DFT results

Crystal; Space group; Case; expt.; Theory; Remark; Result
SbF3 (Swarts reagent); Ama2; P = 1 GPa; SbF3 (Ama2) at ambient pressure: optical gap 4.3 eV (UV-vis-NIR absorption edge); LDA; -; computed energy band gap 4.36 eV
InSnF5; Immm; +0.75% biaxial strain in the (001) plane; -; r2SCAN; -; "min. optical phonon freq. at Γ (imag. as negative) 14.54 cm-1; ⟨ε∞⟩ 2.563; n∞ (orientational average) 1.601"
Cr2CoAl3; P4/mmm; -; -; PBEsol; "not the ground state; without LO-TO splitting"; top zone-centre optical mode 380 cm-1
Cs3KAu2Bi2; Pm; -; -; r2SCAN; doubtful; "⟨ε∞⟩ 7.311; n∞ (orientational average) 2.704"
RhB; Immm; -; -; HISS; -; computed energy band gap 0.00 eV
CsBe4P3; P4/mmm; +1% axial strain in the [100] direction; -; LAK; -; computed energy band gap 1.21 eV
AuZnGe; F-43m; -; -; SevenNet-l3i5 (machine-learned potential); without LO-TO splitting; top zone-centre optical mode 125 cm-1
KCdCl2Br; P4/mmm; -; -; LDA; -; "modulus of rigidity (Hill average) 14.43 GPa; Hill-averaged Young's modulus 38.31 GPa; elastic constant C11 74.05 GPa; elastic constant C12 20.75 GPa; elastic constant C13 18.86 GPa"
Ca3MgCu2; P4/mmm; -; -; PET-OMat-S (machine-learned potential); -; "elastic constant C44 20.44 GPa; ν (Hill average) 0.283; isotropic aggregate VP 4.154 km s⁻¹; isotropic aggregate VS 2.284 km s⁻¹; Debye temperature ΘD from the average sound velocity 258.3 K"
Y3InO; Pm-3m; -; -; BEEF-vdW; -; "ν (Hill average) 0.260; isotropic aggregate VP 4.883 km s⁻¹; isotropic aggregate VS 2.781 km s⁻¹; Debye temperature ΘD from the average sound velocity 327.9 K"
Mg3CdSTe3; R3m; -; -; PBEsol; -; V/N 30.6 Å³/atom
In3GaSe2S2; Cm; P = 3 GPa; -; PET-OMAD-S+D3(BJ) (machine-learned potential); without LO-TO splitting; top zone-centre optical mode 300 cm-1